Calculated properties

Compound & Symmetry & Case & observed & Functional & Remark & Average volume per atom [A^3/atom] \\
\hline
orthorhombic YGa2 & Cmcm, #63 & - & YGa2 (P6/mmm): volume = 21.10 Å³/atom (diffraction) & MACE-MPA-0 (machine-learned potential) & doubtful: it relaxed to a cell whose proportions differ from the given one's by over 8% & 21 \\
orthorhombic WNb2O6 & C222, #21 & - & - & DFT (PBEsol) & - & 22 \\
orthorhombic InBi2Te4 & Pbam, #55 & - & - & MACE-MPA-0 (machine-learned potential) & doubtful: it relaxed to a cell whose proportions differ from the given one's by over 8% & 36 \\
D019 MoIr3 & - & -1% biaxial strain parallel to (0001) & unstrained MoIr3 (P63/mmc): volume = 14.29 Å³/atom (diffraction) & DFT (PBEsol) & - & 14 \\
tetragonal MgAg2SnSe4 & I-42m, #121 & +1.5% biaxial strain parallel to (110) & - & HSE06 hybrid DFT & - & 28 \\
InSbSe2 & C2/m & - & - & HSE06 hybrid DFT & - & 30 \\
rhombohedral MgCd2ZnTe4 & R3m, #160 & -2.25% biaxial strain parallel to (0001) & - & PET-OMAD-S (machine-learned potential) & - & 32 \\
hexagonal Sb2Si3S9 & P63/m, #176 & +1% biaxial strain parallel to (0001) & - & r²SCAN+D3(BJ) & - & 26 \\
trigonal MgZn5Se2Te4 & P3m1, #156 & - & - & r2SCAN meta-GGA & - & 27 \\
tetragonal Sc4RuCo & I422, #97 & under 4 GPa pressure & - & r2SCAN meta-GGA & - & 18 \\
tetragonal ordered ScTe0.5Se0.5 & P4/mmm, #123 & - & - & rSCAN & - & 23 \\
tetragonal LiYO2 & P4/nmm, #129 & - & LiYO2 (P21/c): volume = 12.87 Å³/atom (diffraction) & mBEEF & - & 12 \\
rhombohedral Zr5Al2C3 & R-3m, #166 & - & - & r2SCAN meta-GGA & - & 17 \\
hexagonal ZrAgZn & P-62m, #189 & - & - & DFT (PBEsol) & - & 18 \\
tetragonal RuTiTaO6 & P42nm, #102 & -1% biaxial strain parallel to (001) & - & PET-OMat-S (machine-learned potential) & - & 11 \\
orthorhombic C2Cl4N3P & Cmcm, #63 & under 2 GPa pressure & - & r²SCAN+D3(BJ) & - & 17 \\
Nb5W4 & P-3m1 & - & - & PET-OMat-S (machine-learned potential) & - & 17 \\
Rb2PbTe2 & Ibam & - & - & DFT (PBEsol) & - & 45 \\
tetragonal AgCu & P4/mmm, #123 & uniaxially strained by -1.5% along [110] & - & OFR2 & - & 14 \\
tetragonal Cd2GeSe4 & I-42m, #121 & - & - & r2SCAN meta-GGA & - & 29 \\
monoclinic ordered Sn0.25Ge0.75O2 & C2/m, #12 & uniaxially strained by -2% along [100] & - & r2SCAN meta-GGA & - & 10 \\
triclinic C18H14O2Se2 & P-1, #2 & - & - & r²SCAN+D4 & - & 11 \\
trigonal BaZnO2 & P3121, #152 & - & volume = 16.84 Å³/atom (diffraction) & r2SCAN meta-GGA & - & 17 \\
orthorhombic SrYMg4Co2 & Amm2, #38 & - & - & MACE-MPA-0 (machine-learned potential) & - & 22 \\
rhombohedral Y2BiSbO6 & R3, #146 & - & - & HSE06 hybrid DFT & doubtful & 18 \\
orthorhombic Ti3NbSi2 & Cmcm, #63 & - & - & BEEF-vdW & - & 16 \\
tetragonal Nb2Pb & I4/mmm, #139 & - & - & DFT (PBEsol) & - & 19 \\
cubic KBaP & F-43m, #216 & - & - & r2SCAN meta-GGA & - & 37 \\
orthorhombic Fe6In2SnPb3 & Imm2, #44 & under 6 GPa pressure & - & r²SCAN+rVV10 & not the ground state & 18 \\
orthorhombic Na2AgCl & Cmcm, #63 & - & - & GAM & - & 27 \\
ZnAlGaSe2Te2 & C2 & - & - & DFT (PBEsol) & - & 27 \\
tetragonal V5Ru3 & P4/mmm, #123 & +2.25% biaxial strain parallel to (001) & - & PET-OMat-S (machine-learned potential) & - & 14 \\